First-principles data

When ordered InP<sub>0.5</sub>As<sub>0.25</sub>Sb<sub>0.25</sub> (No. 111) is calculated with PBE0, the calculated minimum direct energy gap is 0.955 eV.
When hcp gold (No. 194) is calculated with PBEsol, the incompressibility is 173 GPa. When Au (Fm-3m) is measured, the bulk modulus is 165 GPa (typical value).
When ordered SnS<sub>0.5</sub>Se<sub>1.5</sub> (No. 12) is calculated with PBE+D3(BJ), the shortest Se–neighbor distance in the first coordination shell is 2.714 Å and the longest Se bond length in the first coordination shell is 2.731 Å.
When an isolated sheet of Mo2 S4 Se1 Te1 W1 (biaxial strain ε<sub>∥</sub> = -1.5%) is calculated with LAK (remark: doubtful), the E<sub>vac</sub> − E<sub>CBM</sub> is 3.41 eV.
We ran PBE on ordered Sn<sub>0.25</sub>Si<sub>0.75</sub>O<sub>2</sub> (No. 143) (under an applied pressure of 1.5 GPa) and found that its reciprocal of the direction-averaged inverse hole effective mass is 2.149 m_e.
We ran rev-vdW-DF2 on C1 Pb1 Si1 Sn1 (No. 160) (under an applied pressure of 1.5 GPa) and found that its calculated band gap E<sub>g</sub> is 0.00 eV.
When ReCo2Si7 (Cmcm) is calculated with PBE, the maximum local spin moment is 0.000 Bohr magnetons.
We ran PET-OMat-S (machine-learned potential) on Al1 Mg1 O5 P1 (No. 14) ([010], [001] shear strain component = +1.12%) and found that its E<sub>strain</sub> is 0.237 meV atom⁻¹ and its shear stress component is 0.520 GPa.
We ran PBE+D3(BJ) on Sb<sub>2</sub>Te<sub>3</sub> (antimony telluride) (No. 166) (+4.5% [11-20] uniaxial strain, lateral dimensions fixed) and found that its lowest ω<sub>opt</sub>(Γ) (< 0 if imaginary) is 45.79 cm-1.
When As5 Ga5 In1 Sb1 (No. 156) is calculated with PBEsol, the ρ is 5.403 g/cm^3, the average nearest-neighbor distance is 2.473 Å, the a-axis length is 4.109 Å, the unit-cell parameter c is 20.17 Å and the average Sb-site bond length (4 nearest neighbors) is 2.633 Å.
We ran r2SCAN on Br1 Cs2 F1 (No. 166) and found that its static relative permittivity is 7.1.
When wurtzite ZnS (P63mc) (-2.4% biaxial strain in the (0001) plane) is calculated with PBEsol, the E<sub>strain</sub> is 11.77 meV atom⁻¹ and the average in-plane stress (tensile positive) is -4.034 GPa.
When C2 Si1 Zr1 (No. 160) is calculated with r2SCAN, the static relative permittivity is 18.3.
When FeSb2O4 (P42/mbc) is calculated with LDA, the DOS near E<sub>F</sub> (about ±0.4 eV) is 0.431 states/eV per atom, the spin polarisation near the Fermi level is -89.49 % and the maximum local spin moment is 3.369 Bohr magnetons. As measured, FeSb2O4 (P42/mbc) has an ordered moment of 3.8 μB (for Fe, 4.2 K).
When C2 Si1 W1 (No. 186) (-3% equibiaxial strain in (11-20)) is calculated with PBEsol, the mean atomic volume is 11.1 Å^3/atom.
We ran WC on C3 Hf1 N3 Ti5 (No. 8) and found that its DOS near E<sub>F</sub> (about ±0.4 eV) is 0.310 states/eV per atom.
We ran r²SCAN+rVV10 on Cs2 Ge1 I6 Pb1 (No. 225) and found that its mean atomic volume is 44.7 Å^3/atom.
When Co1 Mn1 (No. 166) ([11-20], [0001] shear strain component = +1.2%) is calculated with LDA (VWN) (remark: doubtful), the magnetization M is 0.00 μ_B/atom.
We ran TPSS on ScNbO<sub>4</sub> (scandium niobate) (No. 115) and found that its reciprocal of the direction-averaged inverse hole effective mass is 1.256 m_e.
We ran HSE06@PBE on a sheet of SnZrS4 and found that its calculated minimum direct energy gap is 1.867 eV.
We ran PBE on ordered MgSn<sub>0.25</sub>Ge<sub>0.25</sub>Si<sub>0.5</sub>N<sub>2</sub> (No. 1) (+0.75% uniaxial strain parallel to [100]) and found that its longest Sn bond length in the first coordination shell is 2.085 Å and its ⟨ε<sub>⊥</sub>⟩ is -0.166 %.
When ordered PbZr<sub>0.5</sub>Ti<sub>0.5</sub>O<sub>3</sub> (No. 25) is calculated with vdW-DF-C09, the mean atomic volume is 13.5 Å^3/atom.
When HfZrSi4N6 (P3m1) is calculated with HSE06, the calculated band gap E<sub>g</sub> is 0.00 eV.
When Ge2 N4 Si1 (No. 9) (ε<sub>biax</sub> = +3% in the (100) plane, all other strains zero) is calculated with PBEsol, the average nearest-neighbor distance is 1.811 Å, the shortest Ge–neighbor distance in the first coordination shell is 1.849 Å and the longest Ge bond length in the first coordination shell is 1.902 Å.
When Li2PbGeS4 (I-4) (-3% biaxial strain in the (001) plane, other dimensions held) is calculated with PBEsol (remark: doubtful), the E<sub>strain</sub> is 10.55 meV atom⁻¹.
When fcc cobalt (FM state) is calculated with PBE, the DOS near E<sub>F</sub> (about ±0.4 eV) is 1.119 states/eV per atom, the spin polarisation near the Fermi level is -62.09 % and the maximum local spin moment is 1.680 Bohr magnetons. In experiments on Co (cubic close-packed (fcc), nanocrystalline, Fm-3m), the ordered moment is 1.8 μB (film, 21.6 nm, for Co, 300 K, SQUID magnetometry).
When ordered Sc<sub>0.75</sub>In<sub>0.25</sub>N (No. 47) ([100], [010] shear strain component = +4.5%) is calculated with PBEsol0, the calculated band gap E<sub>g</sub> is 2.33 eV.
We ran PBE+D3 on P1 Sb1 Sr1 (No. 129) (+2.4% equibiaxial strain in (001)) (remark: doubtful: the k-mesh, or the interpolation on it, may be too coarse) and found that its DOS near E<sub>F</sub> (about ±0.2 eV) is 0.118 states/eV per atom.
We ran GW (G0W0 from PBE) on ordered AlP<sub>0.5</sub>As<sub>0.5</sub> (No. 160) (+3% uniaxial strain parallel to [0001]) and found that its calculated band gap E<sub>g</sub> is 1.96 eV.
We ran PBEsol on cubic perovskite CsHgF<sub>3</sub> and found that its shear modulus (VRH average) is 17.66 GPa, its Young's modulus (Voigt–Reuss–Hill average) is 48.02 GPa, its C<sub>11</sub> is 93.94 GPa, its C<sub>12</sub> is 38.49 GPa and its C<sub>44</sub> is 12.95 GPa.
When NiSi (nickel monosilicide) (No. 59) (+2.4% equibiaxial strain in (010)) is calculated with PBEsol (remark: without LO-TO splitting), the highest optical phonon frequency at Γ is 385 cm-1. As measured, NiSi (Pnma) has a highest zone-centre phonon of 398 cm⁻¹ (film, Raman scattering at room temperature).
We ran PBE0@PBE on ordered LiGa<sub>0.5</sub>Al<sub>0.5</sub>O<sub>2</sub> (No. 12) and found that its calculated band gap E<sub>g</sub> is 6.98 eV.